Experiment gives unstrained InSb (zincblende, F-43m) a highest zone-centre phonon of 179.6 cm⁻¹ (300 K, polarized micro-Raman). Within LDA, wurtzite InSb ((0001) biaxial strain, ε = -1.5%) (remark: without LO-TO splitting) is found to have a highest zone-center phonon of 191 cm⁻¹. Fe3Pb (Fm-3m) was studied in PBEsol, where its density equals 11.33 g/cm³, its mean distance to the nearest neighbour equals 2.613 Å, its lattice constant a equals 6.034 Å and its mean distance from the Pb site to its 8 nearest neighbours equals 2.613 Å. Within GFN1-xTB (tight binding), GeSi<sub>2</sub> (P3m1) ((11-20) biaxial strain, ε = -2.4%) is found to have a volume of 22 Å³ per atom. Within PBEsol, CaTa<sub>2</sub>O<sub>6</sub> (P4<sub>2</sub>/mnm) is found to have a hole mass (harmonic mean over directions) of 2.487 m_e. Within HSE06, MgCr<sub>2</sub>Se<sub>4</sub> (Fd-3m) (P = 5 GPa) is found to have a largest spin moment on one atom of 3.191 μB. ordered In<sub>0.5</sub>Al<sub>0.5</sub>N (R3m) (P = 3 GPa) was studied in PBEsol, where its change in volume equals -1.774 %. InBP2 (P-4m2) was studied in PW91, where its lowest optical phonon at the zone centre (negative if imaginary) equals 116.1 cm⁻¹. Within PBE+D3, In<sub>4</sub>Al<sub>2</sub>Sb<sub>3</sub>As<sub>3</sub> (Pmm2) is found to have a volume of 30 Å³ per atom. Within PBE+U, K<sub>2</sub>NiAlF<sub>7</sub> (Imma) is found to have a formation energy of -3.2 eV per atom. As measured, unstrained SiO2 (P6222) has a volume of 13.23 Å³/atom (diffraction). high quartz (SiO<sub>2</sub>) (-0.75% uniaxial strain parallel to [1-100]) was studied in PBEsol, where its volume equals 14 Å³ per atom. Within r2SCAN, AgGeF<sub>6</sub> (P-1) (remark: doubtful: it includes the strain energy of another functional's geometry) is found to have a formation energy of -2.1 eV per atom. RuSi<sub>2</sub> (Fm-3m) (cell parameters taken from CoSi<sub>2</sub>) was studied in PBE, where its lowest optical phonon at the zone centre (negative if imaginary) equals 374.3 cm⁻¹. Within MACE-MPA-0 (machine-learned potential), In3Al2As4Bi (R3m) (remark: without LO-TO splitting) is found to have a highest zone-center phonon of 330 cm⁻¹. When BaSnO3 (Pm-3m) is measured, a = 4.115 Å (cubic perovskite) and the density is 7.24 g/cm³. Within PBEsol, cubic BaSnO<sub>3</sub> is found to have a lattice constant a of 4.123 Å, a density of 7.202 g/cm³ and a mean distance to the nearest neighbour of 2.232 Å. Within BLYP+D3, KGe<sub>3</sub>P<sub>3</sub> (Pmc2<sub>1</sub>) ((001) biaxial strain, ε = -1.2%) is found to have an energy relative to the unstrained cell of 1.361 meV/atom and a mean in-plane stress, positive in tension of -0.734 GPa. Within r²SCAN+D3(BJ), S (P3<sub>2</sub>21) ((0001) biaxial strain, ε = -0.75%) is found to have a lowest optical phonon at the zone centre (negative if imaginary) of 21.85 cm⁻¹.